First-principles data

We ran PET-OMAD-S (machine-learned potential) on a sheet of SiSeS and found that its enthalpy of formation is -0.54 eV atom⁻¹.
We ran DFT (r2SCAN) on Cd3 Te4 Zn1 in Pm3̄m and found that its enthalpy of formation is -0.33 eV atom⁻¹.
We ran DFT (PBEsol) on K3RbSeS4 in R3m (remark: doubtful: it includes the strain energy of another functional's geometry) and found that its enthalpy of formation is -0.70 eV atom⁻¹.
We ran DFT (PBE) on Pd4 S3 Se5 in R3 and found that its enthalpy of formation is -0.22 eV atom⁻¹.
We ran PET-OMat-S (machine-learned potential) on Ge2 Ni1 Pt1 Zr2 in P4̄m2 and found that its enthalpy of formation is -0.87 eV atom⁻¹.
When Cd2Sn2As3P in C2 is calculated with DFT (r2SCAN), the enthalpy of formation is -0.19 eV atom⁻¹.
When Ge1 Hf3 N8 Si2 in Pm is calculated with DFT (PBEsol) (remark: doubtful), the enthalpy of formation is -1.05 eV atom⁻¹.
When Ni1 Pd1 Si2 in Pmc2₁ is calculated with DFT (PBEsol) (remark: doubtful: it includes the strain energy of another functional's geometry), the enthalpy of formation is -0.59 eV atom⁻¹.
We ran MACE-MPA-0 (machine-learned potential) on SnGeSi2O8 in P1 and found that its enthalpy of formation is -2.30 eV atom⁻¹.
We ran MACE-MPA-0 (machine-learned potential) on In3 P2 Sb1 in I4̄m2 and found that its enthalpy of formation is -0.17 eV atom⁻¹.
We ran PET-OMAD-S+D3(BJ) (machine-learned potential) on a sheet of ScBiSb2Te6 in Cm (1 layer) and found that its enthalpy of formation is -0.26 eV atom⁻¹.
When KZnBi in P4/nmm is calculated with DFT (PBEsol), the enthalpy of formation is -0.25 eV atom⁻¹.
When Ba1 Cl1 O2 Sb1 in Cmcm is calculated with MACE-MPA-0 (machine-learned potential), the enthalpy of formation is -2.25 eV atom⁻¹.
Experiment gives SnO2 (P42/mnm) a formation enthalpy of -580.7 kJ/mol, or -2.006 eV/atom (tetragonal, 298 K). When rutile SnO₂ is calculated with PBE+D3(BJ) (remark: doubtful: it includes the strain energy of another functional's geometry), the enthalpy of formation is -1.80 eV atom⁻¹.
We ran RPBE on C1 Ge1 Si3 Sn1 in Cm (remark: doubtful: it includes the strain energy of another functional's geometry) and found that its enthalpy of formation is 0.40 eV atom⁻¹.
When Ba4 Hf1 O12 Ti1 Zr2 in I4mm is calculated with DFT (r2SCAN), the enthalpy of formation is -3.62 eV atom⁻¹.
When As3 Cd3 Hg1 Rb1 in Pmm2 is calculated with PBEsol+D3(BJ) (remark: doubtful: it includes the strain energy of another functional's geometry), the enthalpy of formation is -0.07 eV atom⁻¹.
When Br1 Cl1 Cs8 N2 in F4̄3m is calculated with MACE-MPA-0 (machine-learned potential), the enthalpy of formation is -0.28 eV atom⁻¹.
When Bi1 In1 Sb2 Se2 Te4 in Pm is calculated with DFT (r2SCAN) (remark: doubtful: it includes the strain energy of another functional's geometry), the enthalpy of formation is -0.28 eV atom⁻¹.
When Al1 Ga4 In3 Sb8 in Cm is calculated with DFT (r2SCAN) (remark: doubtful: it includes the strain energy of another functional's geometry), the enthalpy of formation is -0.20 eV atom⁻¹.
We ran r2SCAN+D3(BJ) on SnPt2Se6 in P-3m1 and found that its enthalpy of formation is -0.44 eV atom⁻¹.
Measurements on TiSi2 (Fddd) find a formation enthalpy of -171 kJ/mol, or -0.591 eV/atom (solute-solvent drop calorimetry). When C49-TiSi₂ is calculated with DFT (PBE), the enthalpy of formation is -0.56 eV atom⁻¹.
When C1 N1 Zr2 in R3̄m is calculated with DFT (PBE), the enthalpy of formation is -1.40 eV atom⁻¹.
We ran MACE-MPA-0 (machine-learned potential) on Nb1 O6 Pb2 Zr1 in Fm3̄m and found that its enthalpy of formation is -2.31 eV atom⁻¹.